Calculated properties

PET-MAD-S 1.6 (machine-learned potential) run on monoclinic Al5Sb2PAs2 (Cm) finished: bulk modulus K = 61 GPa
DFT (PBE) run on orthorhombic AlSc2YN4 (Cmmm) finished: bulk modulus K = 191 GPa
DFT-LDA run on rhombohedral As3P (R-3m) finished: bulk modulus K = 63 GPa
PET-OMat-S (machine-learned potential) run on NbTi3Si2Ge2 (Pmmm) finished: bulk modulus K = 126 GPa
EAM (force field) run on L10 PtPd (P4/mmm) finished: bulk modulus K = 269 GPa
PET-OMAD-S (machine-learned potential) run on Hf2ZrSi3N8 (P1) finished: bulk modulus K = 150 GPa
DFT (PBE) run on orthorhombic In2Al2Sb3As (Cmm2) finished: bulk modulus K = 44 GPa
PET-OMAD-S (machine-learned potential) run on orthorhombic AlGaInAs3 (Pmm2) finished: bulk modulus K = 60 GPa
rVV10 run on AlN (P-6m2) finished: bulk modulus K = 91 GPa [experiment: AlN (wurtzite, P63mc): bulk modulus 208 GPa (powder, high-pressure XRD)]
DFT (PBE) run on tetragonal TiZrHfSiO8 (I-4m2) finished: bulk modulus K = 200 GPa
DFT (PBEsol) run on cubic Pd3Ru (Pm-3m) finished: bulk modulus K = 238 GPa
PET-MAD-S 1.6 (machine-learned potential) run on monoclinic Ag10P2S8ICl3 (Cm) finished: bulk modulus K = 47 GPa